With r2SCAN, we obtain for MnFeIr2 (#119) an electronic density of states near the Fermi level (within about 0.2 eV) of 0.821 states/eV per atom, an average Fermi velocity of 3.023 10⁵ m/s, a degree of spin polarisation around EF of 12.15 % and a largest atomic spin magnetic moment of 3.454 Bohr magnetons.
With HSE06, we obtain for VPt (P4/mmm) (+2% uniaxial strain along [001]) an electronic density of states near the Fermi level (within about 0.2 eV) of 0.422 states/eV per atom, an average Fermi velocity of 7.071 10⁵ m/s, an energy difference ΔE with respect to the unstrained lattice of 6.175 meV/atom and a uniaxial stress σ (positive in tension) of 7.860 GPa.
Calculations on BaMg2AgIn (#107) with HSE06 yield an electronic density of states near the Fermi level (within about 0.2 eV) of 0.704 states/eV per atom.
With HSE12s, we obtain for W2AlC (#194) (biaxially strained by -2.25% in the (10-10) plane, cell otherwise fixed) an electronic density of states near the Fermi level (within about 0.2 eV) of 0.411 states/eV per atom, an energy difference ΔE with respect to the unstrained lattice of 25.18 meV/atom and an average in-plane stress (σxx + σyy)/2 (tensile > 0) of -14.70 GPa.
Calculations on Ti2CAs (#166) with LDA yield an electronic density of states near the Fermi level (within about 0.2 eV) of 0.768 states/eV per atom, an average Fermi velocity of 2.990 10⁵ m/s, a total energy with respect to the P63/mmc structure of 99.81 meV/atom, an unscreened plasma energy averaged over polarisation directions of 3.980 eV, a basal-plane Drude plasma energy ħω_p of 4.715 eV and a ⟨ρλ⟩ (orientational average) of 11.52 10⁻¹⁶ Ω m².
With rMS-RPBEl, we obtain for TiNbGaAl (#47) an electronic density of states near the Fermi level (within about 0.2 eV) of 0.554 states/eV per atom and an average Fermi velocity of 4.834 10⁵ m/s.
Calculations on Y2PtTe (#166) with WC yield an electronic density of states near the Fermi level (within about 0.2 eV) of 0.583 states/eV per atom and an average Fermi velocity of 3.468 10⁵ m/s.
Calculations on PdNb2Se6 (#12) with rVV10 yield an electronic density of states near the Fermi level (within about 0.2 eV) of 0.196 states/eV per atom, a Hill shear modulus of 18.64 GPa, a VRH-averaged elastic modulus E of 48.54 GPa and an isotropic Poisson ratio (VRH) of 0.302.
Calculations on TaWGeSi3 (P4mm) (-1.6% biaxial strain in the (100) plane) with r2SCAN yield an electronic density of states near the Fermi level (within about 0.2 eV) of 0.216 states/eV per atom, an energy difference ΔE with respect to the unstrained lattice of 9.296 meV/atom and an average in-plane stress (σxx + σyy)/2 (tensile > 0) of -6.950 GPa.
Calculations on IrPt2Ni (Pmmm) with MN15-L yield an electronic density of states near the Fermi level (within about 0.2 eV) of 1.547 states/eV per atom, an average Fermi velocity of 2.526 10⁵ m/s, a degree of spin polarisation around EF of 5.01 % and a largest atomic spin magnetic moment of 0.120 Bohr magnetons.
With r2SCAN, we obtain for Rh2CuAl2 (#156) an electronic density of states near the Fermi level (within about 0.2 eV) of 0.350 states/eV per atom, an unscreened plasma energy averaged over polarisation directions of 4.372 eV, a basal-plane Drude plasma energy ħω_p of 4.780 eV, a Drude ħω_p (c-axis component) of 3.410 eV, a ⟨ρλ⟩ (orientational average) of 15.16 10⁻¹⁶ Ω m² and a ρλ perpendicular to the c-axis of 13.24 10⁻¹⁶ Ω m².
With r²SCAN+D4, we obtain for Ba2ZnIn (#225) an electronic density of states near the Fermi level (within about 0.2 eV) of 0.779 states/eV per atom and an average Fermi velocity of 4.694 10⁵ m/s.
With OFR2, we obtain for Sr2Au (#225) an electronic density of states near the Fermi level (within about 0.2 eV) of 1.073 states/eV per atom and an average Fermi velocity of 3.524 10⁵ m/s.
Calculations on InAl4N2As3 (#119) (in the GaAl4N2As3 lattice) with r2SCAN yield an electronic density of states near the Fermi level (within about 0.2 eV) of 0.098 states/eV per atom.
With LDA, we obtain for TaWMo2N4 (#164) (pressure: 3 GPa) an electronic density of states near the Fermi level (within about 0.2 eV) of 0.324 states/eV per atom.
Calculations on Al2TaC3 (#164) (in the Zr2TaC3 lattice) with MS0 yield an electronic density of states near the Fermi level (within about 0.2 eV) of 0.274 states/eV per atom.
Calculations on Lu2TeS (R3m) with HSE06 yield an electronic density of states near the Fermi level (within about 0.2 eV) of 0.135 states/eV per atom, a Hill shear modulus of 52.67 GPa, a VRH-averaged elastic modulus E of 130.9 GPa, an elastic tensor component C11 of 140.9 GPa, an elastic tensor component C12 of 44.45 GPa and an elastic tensor component C13 of 61.57 GPa.
With LAK, we obtain for B19 MoPt (under uniaxial strain of +1% in the [001] direction) an electronic density of states near the Fermi level (within about 0.2 eV) of 0.573 states/eV per atom, an average Fermi velocity of 4.515 10⁵ m/s, an energy difference ΔE with respect to the unstrained lattice of 1.801 meV/atom and a uniaxial stress σ (positive in tension) of 3.866 GPa.
With LDA (VWN), we obtain for Ag2CuIn (#123) an electronic density of states near the Fermi level (within about 0.2 eV) of 0.294 states/eV per atom and an average Fermi velocity of 11.38 10⁵ m/s.
With r²SCAN+rVV10, we obtain for MgFeF6 (#148) an electronic density of states near the Fermi level (within about 0.2 eV) of 0.637 states/eV per atom, a degree of spin polarisation around EF of 100 % and a largest atomic spin magnetic moment of 3.388 Bohr magnetons.
With HSE06, we obtain for V4CN3 (Cmm2) an electronic density of states near the Fermi level (within about 0.2 eV) of 0.464 states/eV per atom.
Calculations on InTeS (Cmcm) (at 4.5 GPa) with HSE06 (remark: doubtful: the k-points may have missed a band edge, or a crossing of bands) yield an electronic density of states near the Fermi level (within about 0.2 eV) of 0.052 states/eV per atom.
With HSE06, we obtain for BaLaAgO4 (#107) an electronic density of states near the Fermi level (within about 0.2 eV) of 0.232 states/eV per atom.
With WC, we obtain for Pd (under biaxial strain of -1.6% in the (110) plane) an electronic density of states near the Fermi level (within about 0.2 eV) of 2.196 states/eV per atom, an average Fermi velocity of 2.985 10⁵ m/s, an unscreened plasma energy averaged over polarisation directions of 7.446 eV and a ⟨ρλ⟩ (orientational average) of 4.138 10⁻¹⁶ Ω m². As measured, unstrained Pd (Fm-3m) has a plasma energy of 5.46 eV (Drude fit by eye to infrared optical constants).
With WC, we obtain for InGa4PBi4 (R3m) (on the lattice of InGa4PSb4) an electronic density of states near the Fermi level (within about 0.2 eV) of 0.121 states/eV per atom.
Calculations on TiCoAg (#107) with LAK yield an electronic density of states near the Fermi level (within about 0.2 eV) of 0.436 states/eV per atom and an average Fermi velocity of 2.397 10⁵ m/s.
With PBEsol, we obtain for Mo2Sn3Ge (#42) (in the Mo2Sn3Pb lattice) an electronic density of states near the Fermi level (within about 0.2 eV) of 0.489 states/eV per atom.
Calculations on rock-salt GaAs (#225) with LDA yield an electronic density of states near the Fermi level (within about 0.2 eV) of 0.533 states/eV per atom, an average Fermi velocity of 9.760 10⁵ m/s and an energy relative to zinc blende of 253.6 meV/atom.
With r2SCAN, we obtain for Cs3O4F (#139) an electronic density of states near the Fermi level (within about 0.2 eV) of 1.587 states/eV per atom.
With HSE06, we obtain for YPd2Al (R-3m) an electronic density of states near the Fermi level (within about 0.2 eV) of 0.454 states/eV per atom and an average Fermi velocity of 6.878 10⁵ m/s.
With PBEsol, we obtain for TaRh2Ni (P4/mmm) an electronic density of states near the Fermi level (within about 0.2 eV) of 0.842 states/eV per atom, an average Fermi velocity of 2.737 10⁵ m/s, a Hill shear modulus of 136.3 GPa, a VRH-averaged elastic modulus E of 350.9 GPa, an elastic tensor component C11 of 403.4 GPa and an elastic tensor component C12 of 196.3 GPa.
Calculations on TaW2 (#67) with rMS-RPBEl yield an electronic density of states near the Fermi level (within about 0.2 eV) of 0.507 states/eV per atom.